| formula | space group | case | theory | remark | result | observed |
|---|---|---|---|---|---|---|
| monoclinic As3Be2PSn2 | #5 | - | r2SCAN+SOC | The undoped crystal's own electrons and holes change the coefficient by 10 μV/K or more up to 10¹⁸ per cm³ at 900 K, and the second set's often at heavier doping and lower temperature too. Those values hang on the gap, and on giving electrons and holes the same relaxation time. r2SCAN usually makes a gap too narrow. HSE06 gives these bands a gap of 1.26 eV | intrinsic S at 600 K -17 uV/K; intrinsic S at 900 K -1 uV/K | - |
| murdochite-type Mg6MnO8 | - | - | r2SCAN+U | - | pressure coefficient dω/dp of the highest optical phonon 2.6 cm-1/GPa; Gruneisen parameter of the highest phonon mode 0.63; minimum Grüneisen coefficient of vibrational modes with wavenumbers of at least 50 cm-1 0.63; bulk modulus 152 GPa | - |
| Ca3Cr2Si3O12 | Ia-3d | - | r2SCAN+U | - | highest phonon frequency ω_max 1003 cm⁻¹; average phonon frequency ⟨ω⟩ 458 cm⁻¹; Debye temperature θD from the average phonon frequency 878 K; largest gap in the phonon spectrum 175 cm⁻¹; zero-point vibrational energy (ZPVE) 85.1 meV atom⁻¹; cv at 298 K 0.674 kJ/(kg K) | Debye temperature = 733 K (single crystal, from elastic constants, mean sound speed from measured single-crystal elastic constants) |
| rhombohedral Cu3STe3V | #160 | - | r2SCAN | - | root-mean-square displacement of copper along the c axis at 298 K 0.120 Å; root mean square atomic displacement (Cu, ⊥ c, 298 K) 0.114 Å; root-mean-square displacement of vanadium along the c axis at 298 K 0.091 Å; root mean square atomic displacement (V, ⊥ c, 298 K) 0.084 Å; root-mean-square displacement of tellurium along the c axis at 298 K 0.107 Å; root mean square atomic displacement (Te, ⊥ c, 298 K) 0.099 Å | - |
| monoclinic strontium metaborate (SrB2O4) | #14 | - | r2SCAN | - | nearest-neighbour B–O distance 1.43 Å; nearest-neighbour Sr–O distance 2.51 Å | - |
| monoclinic ordered ZnTe0.5S0.5 | #8 | p-type conduction | HSE06+SOC | - | S at carrier concentration 1e+18 cm⁻³ and T = 600 K 598 uV/K; S at carrier concentration 1e+19 cm⁻³ and T = 600 K 402 uV/K; S at carrier concentration 1e+20 cm⁻³ and T = 600 K 215 uV/K; S at carrier concentration 1e+21 cm⁻³ and T = 600 K 48 uV/K | - |
| orthorhombic CuNaS3Ti | #62 | p-type conduction | r2SCAN+SOC | The undoped crystal's own electrons and holes change the coefficient by 10 μV/K or more up to 10¹⁸ per cm³ at 300 K, up to 10²⁰ at 600 K and up to 10²⁰ at 900 K, and the second set's often at heavier doping and lower temperature too. Those values hang on the gap, and on giving electrons and holes the same relaxation time. r2SCAN usually makes a gap too narrow. HSE06 gives these bands a gap of 0.96 eV | S at carrier concentration 1e+18 cm⁻³ and T = 900 K 34 uV/K; S at carrier concentration 1e+19 cm⁻³ and T = 900 K 48 uV/K; S at carrier concentration 1e+20 cm⁻³ and T = 900 K 145 uV/K; S at carrier concentration 1e+21 cm⁻³ and T = 900 K 98 uV/K | - |
| cubic Ac3CsF10 | #225 | - | r2SCAN | - | F_vib(50 K) 34 meV atom⁻¹; F_vib(100 K) 29 meV atom⁻¹; F_vib(200 K) 10 meV atom⁻¹; F_vib(298 K) -21 meV atom⁻¹; F_vib(600 K) -155 meV atom⁻¹; F_vib(1000 K) -392 meV atom⁻¹ | - |
| rhombohedral B2O6SiSr | #148 | at 600 kelvin | r2SCAN | - | phonon frequency at which cumulative κ_lat reaches 50% of the total 95 cm⁻¹; phonon frequency at which cumulative κ_lat reaches 90% of the total 462 cm⁻¹ | - |
| trigonal GaGeSb | #164 | at 600 kelvin | r2SCAN+rVV10 | - | cutoff frequency for 50% of the phonon heat transport in 100 nm grains 63 cm⁻¹; cutoff frequency for 90% of the phonon heat transport in 100 nm grains 120 cm⁻¹ | - |
| BaZr(BO3)2 | R-3c | holes | HSE06+SOC | - | peak thermoelectric power factor per relaxation time at 300 K 8.0 ×10¹⁰ W/(m K² s); peak thermoelectric power factor per relaxation time at 600 K 18 ×10¹⁰ W/(m K² s); peak thermoelectric power factor per relaxation time at 900 K 26 ×10¹⁰ W/(m K² s) | - |
| 24R-carborundum | #160 | at 600 kelvin | r2SCAN | - | heat-carrier mean free path (median) 110 nm; thermal-conductivity-weighted median phonon group velocity 6.9 km/s; median phonon lifetime (heat-carrying modes) 18 ps | - |